When zinc indium telluride (I-4, #82) is calculated with r²SCAN+D4, the volume per atom is 33.7 Å³/atom.
Experiment gives Cr7C3 (Pnma) a formation enthalpy of -0.1546 eV/atom (298 K, adiabatic oxygen combustion calorimetry). We ran r²SCAN0 on orthorhombic heptachromium tricarbide and found that its formation enthalpy is 0.29 eV atom⁻¹.
We ran r2SCAN on triclinic disilver dimolybdate and found that its formation enthalpy is -1.60 eV atom⁻¹.
When rhombohedral perovskite caesium germanium chloride is calculated with HSE06, the volume per atom is 34.0 Å³/atom.
Experiment gives CdSe (α, P63mc) a formation enthalpy of -136.6 kJ/mol (298.15 K, emf). We ran BEEF-vdW on zinc-blende cadmium(II) selenide (F-43m, #216) and found that its formation enthalpy is -0.63 eV atom⁻¹.
As measured, LaFeO3 (Pnma) has a volume of 12.11 Å³/atom (diffraction). When orthorhombic lanthanum orthoferrite is calculated with BEEF-vdW, the volume per atom is 12.6 Å³/atom.
We ran HSEsol on Cs2Hg3S4 (Ibam, #72) and found that its formation enthalpy is -0.71 eV atom⁻¹.
When Eu3Sb4S9 (Pnma) is calculated with RPBE (remark: it relaxed far from the starting structure), the formation enthalpy is -0.91 eV atom⁻¹.
In the lab, Mg (P63/mmc) shows a C33 of 64.7 GPa, a C44 of 16.67 GPa (hexagonal close-packed, single crystal, shear modulus in the glide system, 1/s44) and a C66 of 16.9 GPa (hexagonal, single crystal, 298 K). When hcp magnesium metal (P63/mmc, #194) is calculated with OFR2, the C33 is 76.0 GPa, the C44 is 22.1 GPa and the C66 is 20.1 GPa.
We ran r²SCANh on trieuropium tetrasulfide (I-43d, #220) and found that its site-resolved spin magnetic moment of Eu is 6.41 μB.
We ran r²SCAN+rVV10 on Cs2PdSe8 (I41/acd) and found that its cell length a is 15.015 angstrom and its lattice constant c is 12.819 angstrom.
In experiments on Dy4GaS9Sb (Aea2), a = 13.476, b = 13.81, c = 14.011 Å (293 K, diffraction, on the paper's own axes). When Dy4GaS9Sb (Aea2, #41) is calculated with revPBE+D3, the cell length a is 13.342 angstrom, the b-axis length is 13.616 angstrom and the lattice constant c is 13.742 angstrom.